Computed values

At the PET-MAD-S 1.6+D3(BJ) (machine-learned potential) level, BiSbI6 in R3, #146 shows a Voigt–Reuss–Hill shear modulus of 7.18 GPa, a Young's modulus (Voigt–Reuss–Hill average) of 17.83 GPa, a c11 of 24.41 GPa, a c12 of 6.96 GPa, a c13 of 5.59 GPa and a c33 of 19.30 GPa. At the PBE level, cubic perovskite RuSrO3 (under 7.5 GPa pressure) (remark: doubtful) shows a magnetization M of 0.25 μ_B/atom. Experimentally, RuSrO3 (GdFeO3-type orthorhombic perovskite, Pnma) at ambient pressure has a saturation moment per atom of 0.32 μB (approximate). According to PBE, Fe5Mn2 in R-3m, #166 (+1.5% uniaxial deformation along [0001]) (remark: doubtful) has a lattice constant a of 2.440 angstrom, a lattice constant c of 42.65 angstrom, a density of 8.811 g/cc, a mean nearest-neighbour distance of 2.440 angstrom, a distance from iron to the closest atom in its first coordination shell of 2.440 angstrom and a maximum first-shell Fe–neighbour separation r_max of 2.475 angstrom. At the RPBE level, SnAg in P4/mmm, #123 shows a calculated band gap of 0.00 eV. According to PBEsol, LaCrO3 in R-3c has a calculated band gap of 1.33 eV. Experimentally, LaCrO3 (orthorhombic, Pnma) has an optical gap of 3.4 eV (optical measurement). According to revPBE, WNb in Cmmm, #65 (under 12 GPa pressure) has a D(E) averaged from about 0.2 eV below to about 0.2 eV above EF of 0.603 states/eV per atom. According to r²SCAN, Pb3NBi in Pm-3m, #221 has a density of 10.63 g/cc, a mean nearest-neighbour distance of 2.756 angstrom, a lattice constant a of 5.091 angstrom and an average Pb-site bond length (2 nearest neighbors) of 2.545 angstrom. According to PBEsol, tetragonal Ru2Si3 (under biaxial strain of +1.5% in the (001) plane) (remark: doubtful: the gap is so narrow that the bands may be inverted) has an average electron effective mass of 1.56 mₑ. Measurements on unstrained Ru2Si3 (orthorhombic, Pbcn) find an electron mass of 3.9 m_e (Hall mobility and Seebeck). According to vdW-DF-cx, HgLu in Pm-3m, #221 (cell parameters taken from LuAu) has a Poisson's ratio νH in the Hill approximation of 0.352, a longitudinal sound velocity vl (polycrystalline) of 3.609 km/s, an aggregate shear-wave velocity VS of 1.726 km/s and a Debye characteristic temperature from elastic data of 209.3 K. At the CHGNet 0.3.0+D3(BJ) (machine-learned potential) level, GaIn3Te4 in P3m1, #156 (remark: doubtful: it relaxed to a cell whose proportions differ from the given one's by over 8%) shows a volume of 33.7 Å^3/atom. At the PBEsol level, NiMn3P in P4/mmm, #123 (remark: not the ground state) shows a volume of 14.3 Å^3/atom. According to CHGNet 0.3.0+D3(BJ) (machine-learned potential), Bi2LiKO6 in R32, #155 (-2% uniaxial deformation along [1-100]) has a volume of 13.7 Å^3/atom. At the PET-OMAD-S (machine-learned potential) level, Mo2W in C2/m, #12 (under biaxial strain of +1% in the (001) plane) shows a strain energy Es of 3.783 meV atom⁻¹ and a half-trace of the in-plane stress tensor (compression negative) of 3.846 GPa. At the r²SCAN level, Mo2P3F3 in Cmmm, #65 shows a volume of 20.2 Å^3/atom. According to MACE-MPA-0 (machine-learned potential), PtCoSi4 in I41/amd, #141 has a Voigt–Reuss–Hill shear modulus of 35.42 GPa, a Young's modulus (Voigt–Reuss–Hill average) of 98.80 GPa, a c11 of 190.8 GPa, a c12 of 146.6 GPa, a c13 of 137.2 GPa and a c33 of 185.5 GPa. At the r²SCAN level, Ga3Fe in P42/mnm, #136 (under biaxial strain of +2% in the (001) plane) shows a lattice constant a of 6.310 angstrom, a lattice constant c of 6.355 angstrom, a density of 6.957 g/cc, a mean nearest-neighbour distance of 2.378 angstrom, a distance from iron to the closest atom in its first coordination shell of 2.377 angstrom and a maximum first-shell Fe–neighbour separation r_max of 2.806 angstrom. Measurements on unstrained Ga3Fe (P42/mnm) find a = 6.265, c = 6.559 Å (295 K, X-ray powder diffraction).